DFT results

Ni2Ta [Cmmm] | r²SCAN | volume: 13 Å³/atom [measured: Ni2Ta (I4/mmm): volume = 13.11 Å³/atom (diffraction)]